Compound  Symmetry  Case  Functional  Remark  Result  measured
TaN  I41md  -  PBE  -  formation energy per atom -1.12 eV atom⁻¹  TaN (phase not stated): formation enthalpy -58.2 kcal/mol (298 K)
WS2  -  sheet  optB88-vdW  -  CBM depth below vacuum 4.15 eV  -
triclinic ScGaAlBP4  P1  2 + 2 superlattice  PET-OMAD-S (machine-learned potential)  -  bulk modulus 78 GPa  -
InGaSSe  -  isolated sheet  PET-MAD-S 1.6+D3(BJ) (machine-learned potential)  -  formation energy per atom -0.66 eV atom⁻¹  -
InGaS2  -  isolated sheet, two layers, parallel, S over Ga  HSE06+D3(BJ)  doubtful  VBM depth below vacuum 6.20 eV  -
AgGaSeS  I212121  1 + 1 superlattice  r2SCAN+D3(BJ)  -  calculated energy gap 1.08 eV  AgGaSeS (alloy, I-42d): band gap 2.33 eV (nanostructure, UV-vis absorption edge extrapolation)
PbHgTe2  -  sheet, two layers, turned 180°, Te over Te  LDA  doubtful  CBM depth below vacuum 4.99 eV  -
ZnCdSeTe  P3m1  4 + 4 superlattice  PBE+D3(BJ)  doubtful: it includes the strain energy of another functional's geometry  formation energy per atom -0.51 eV atom⁻¹  -
trigonal CoNi2Cu  P3m1  -  EAM (force field)  -  elastic stiffness c44 52.48 GPa; Poisson's ratio νH in the Hill approximation 0.302; polycrystalline longitudinal elastic wave velocity vl 5.211 km/s; shear sound speed (polycrystalline) 2.775 km/s; Debye temperature from elastic wave velocities 411.9 K  -
cubic tungstic oxide  -  -  GW (G0W0 from PBE)  -  calculated energy gap 1.00 eV  WO3 (P21/c): band gap 2.6 eV
Cs2Sn2IBr4Cl  P4/mmm  1 + 1 superlattice  r²SCAN  -  formation energy per atom -1.44 eV atom⁻¹  -
orthorhombic PtNiGe2  Pmc21  -  PBE  -  volume per atom 15.3 A^3/atom  -
tetragonal Hf2CN  P4/nmm  4 + 4 superlattice  vdW-DF-cx  doubtful: the k-mesh, or the interpolation on it, may be too coarse  mean density of states in a window of roughly ±0.4 eV centred on EF 0.192 states/eV per atom  -
Li2Mg2BiAs  P21/m  2 + 2 superlattice  PET-OMat-S (machine-learned potential)  -  VRH shear modulus G 26.06 GPa; Young's modulus (Voigt–Reuss–Hill average) 64.66 GPa  -
trigonal CdZnSSe  P3m1  -  PBEsol  -  volume per atom 23.6 A^3/atom  -
HfSiC2  P63mc  -  MS2  -  me* 0.52 m_e  -
trigonal PdNiSTe  P3m1  -  PBE  -  mean density of states in a window of roughly ±0.4 eV centred on EF 0.594 states/eV per atom  -
monoclinic Ga2AlBN2As2  Pm  1 + 1 superlattice  SevenNet-l3i5 (machine-learned potential)  -  VRH shear modulus G 25.62 GPa; Young's modulus (Voigt–Reuss–Hill average) 68.86 GPa  -
Mg2CdZnS4  C2/m  -  r²SCAN  -  calculated energy gap 1.82 eV  -
orthorhombic CrNiAs  Pmm2  -  PET-OMat-S (machine-learned potential)  -  bulk modulus 96 GPa  -
monoclinic TiW2VC2  Pm  -  PET-MAD-S 1.6 (machine-learned potential)  -  formation energy per atom -0.45 eV atom⁻¹  -
tetragonal CoNiCu2Al4  P4/mmm  2 + 2 superlattice  PET-OMat-S (machine-learned potential)  -  volume per atom 12.5 A^3/atom  -
Al3Ga3P2As4  P-4m2  1 + 1 superlattice  MACE-MPA-0 (machine-learned potential)  -  formation energy per atom -0.45 eV atom⁻¹  -
V2TaTiC4  P2/c  2 + 2 superlattice  PBE  -  formation energy per atom -0.65 eV atom⁻¹  -
trigonal Pd3CoS2Te2  P3m1  -  PBE  doubtful: the average over energy may be far from the value at the Fermi level itself, and can even change the other way  mean density of states in a window of roughly ±0.4 eV centred on EF 0.695 states/eV per atom  -
cubic rubidium tin bromide (RbSnBr3)  Pm-3m  -  PBE  -  D_calc 3.674 g/cm3; nearest-neighbor distance averaged over all atoms 3.170 Å; a-axis length 5.854 Å; mean Rb–neighbor distance (12 nearest neighbors) 4.140 Å  -
Zn2STe  P3m1  -  PBE  doubtful: the gap is so narrow that the bands may be inverted  hole eff. mass (directional harmonic avg.) 0.223 m_e  -
indium monosulfide (InS)  -  isolated sheet, two layers, parallel, S over S  r2SCAN+rVV10  -  VBM depth below vacuum 6.48 eV  -
SnPbSeTe  P2/m  1 + 1 superlattice  PET-OMAD-S (machine-learned potential)  -  volume per atom 29.8 A^3/atom  -
tetragonal Cd2TeSe  P4/nmm  4 + 4 superlattice  PBEsol  doubtful: the k-mesh, or the interpolation on it, may be too coarse  mean density of states in a window of roughly ±0.4 eV centred on EF 0.264 states/eV per atom  -
Cd3ZnTeSSe2  Pm  2 + 2 superlattice  PBEsol  doubtful: the cells may differ in a second way, such as a distortion that only some of them made, so their differences needn't come from the stated change  nearest-neighbor distance averaged over all atoms 2.522 Å  -
monoclinic MgZnSn2Se4  Pm  2 + 2 superlattice  HSE06@PBE  -  calculated energy gap 0.91 eV  -